* InGaY2N4 [R-3m, no. 166]: r²SCAN volume 12.8 Å³ per atom
* ordered Ta0.5Nb0.5N [Imm2, no. 44]: PET-OMat-S (machine-learned potential) volume 11.0 Å³ per atom
* SnPtS2Se2 [C2/m]: vdW-DF2 volume 25.4 Å³ per atom
* AuAgK4P2 [C2/m, no. 12]: GGA-PBEsol volume 27.3 Å³ per atom
* metallic lithium [Im-3m, no. 229]: r²SCAN+D3(BJ) volume 20.2 Å³ per atom [measured: volume = 21.05 Å³/atom (20 K, diffraction)]
* ordered In0.6Al0.4P [R3m, no. 160]: PET-OMat-S (machine-learned potential) volume 24.1 Å³ per atom
* AlGa2InAs4 [Cm, no. 8]: r²SCAN volume 24.1 Å³ per atom
* platinum diarsenide [Pa-3, no. 205]: PW91 volume 18.7 Å³ per atom [measured: volume = 17.70 Å³/atom (diffraction)]